{"formula": "IrInO₄", "sg": "No. 109", "xc": "PBEsol", "atomic volume [Å^3/atom]": 11.7}
{"formula": "YCo4Sn6", "sg": "I-42m", "xc": "MACE-MPA-0 (machine-learned potential)", "atomic volume [Å^3/atom]": 19.0}
{"formula": "Au₅Ag₄", "sg": "No. 139", "xc": "r²SCAN", "atomic volume [Å^3/atom]": 17.4}
{"formula": "CsCrSe2", "sg": "R-3m", "xc": "MACE-MPA-0 (machine-learned potential)", "atomic volume [Å^3/atom]": 26.8}
{"formula": "ordered ScTa₀.₅Nb₀.₅Ge", "sg": "No. 115", "xc": "PBEsol", "atomic volume [Å^3/atom]": 18.5}
{"formula": "Nb₈V₂Mo", "sg": "No. 12", "xc": "r2SCAN+D3(BJ)", "atomic volume [Å^3/atom]": 16.6}
{"formula": "In₄Bi₃SbO₈", "sg": "No. 166", "xc": "r²SCAN", "atomic volume [Å^3/atom]": 16.5}
{"formula": "Hf₂PSe₂", "sg": "No. 166", "xc": "rVV10", "atomic volume [Å^3/atom]": 22.5}
{"formula": "Sn₄Ge₆SiC", "sg": "No. 8", "xc": "r²SCAN", "atomic volume [Å^3/atom]": 24.0}
{"formula": "Ca₂LaN₂", "sg": "No. 12", "xc": "r2SCAN+D3(BJ)", "atomic volume [Å^3/atom]": 21.8}
{"formula": "BaH4O2Br2", "sg": "C2/c", "xc": "r²SCAN", "atomic volume [Å^3/atom]": 16.0}
{"formula": "TiSe₃", "sg": "No. 11", "xc": "HSE06+D3", "atomic volume [Å^3/atom]": 21.6}
{"formula": "Ta₆Ru₇", "sg": "No. 166", "xc": "PET-MAD-S 1.6 (machine-learned potential)", "atomic volume [Å^3/atom]": 15.9}
{"formula": "Hf₂Au₃", "sg": "No. 129", "xc": "r²SCAN", "atomic volume [Å^3/atom]": 18.7}
{"formula": "ScZrGe", "sg": "No. 129", "xc": "PBEsol", "atomic volume [Å^3/atom]": 20.2}
{"formula": "Pb₂Ti₄O₉F₂", "sg": "No. 12", "xc": "LDA", "atomic volume [Å^3/atom]": 12.0}
{"formula": "FeCoPd₄Ni₁₀", "sg": "No. 12", "xc": "SevenNet-0 (machine-learned potential)", "atomic volume [Å^3/atom]": 12.3}
{"formula": "Ca₄IrZn", "sg": "No. 15", "xc": "LDA", "atomic volume [Å^3/atom]": 25.9}
{"formula": "KSnF₃", "sg": "No. 148", "experiment": "KSnF3 (P-1): volume 19.00 Å³/atom (293 K, diffraction)", "xc": "HSE06", "atomic volume [Å^3/atom]": 20.5}
{"formula": "Fe₅CoPdPt₃", "sg": "No. 25", "xc": "PET-OMat-S (machine-learned potential)", "atomic volume [Å^3/atom]": 13.5}
{"formula": "ordered SrHf₀.₅Ti₀.₅O₃", "sg": "No. 87", "xc": "SevenNet-0 (machine-learned potential)", "atomic volume [Å^3/atom]": 13.1}
{"formula": "zinc-blende BeS", "sg": "No. 216", "xc": "PBEsol", "atomic volume [Å^3/atom]": 14.2}
{"formula": "NbWB", "sg": "No. 11", "xc": "PET-MAD-S 1.6 (machine-learned potential)", "atomic volume [Å^3/atom]": 12.9}
{"formula": "HfNbSn₂S₈", "sg": "No. 6", "xc": "r2SCAN+D3(BJ)", "atomic volume [Å^3/atom]": 22.1}